First-principles data

PdNiF6 [R-3] was studied in MACE-MPA-0 (machine-learned potential), where its cell volume per atom equals 12.8 Å3/atom.

Within HSE06, PtNiHf6 [Pm-3] (remark: without LO-TO splitting) is found to have a top zone-centre optical mode of 202 cm-1.

When Mn (I-43m) at ambient pressure is measured, the volume is 12.21 Å³/atom (298 K, diffraction). Within r²SCAN-L, Mn [R-3m] (5 GPa) is found to have a cell volume per atom of 10.4 Å3/atom.

Al4CuIr2Pt [P4mm] was studied in PET-OMat-S (machine-learned potential), where its single-crystal elastic constant C44 equals 97.58 GPa and its ν (Hill average) equals 0.335.

RbTlIn2Cl4 [P2/m] (+1.2% biaxial strain in the (010) plane) was studied in PBEsol, where its cell volume per atom equals 32.5 Å3/atom.

Within HSE06, Co2AlSi2 [P-3m1] (+1.5% biaxial strain in the (10-10) plane) is found to have a cell volume per atom of 12.1 Å3/atom.

BiSnIn2Co [P3m1] was studied in HSE06, where its bulk modulus equals 57 GPa.

Within PET-MAD-S 1.6+D3(BJ) (machine-learned potential), Ga2InSb3 [I-4m2] is found to have a bulk modulus of 48 GPa.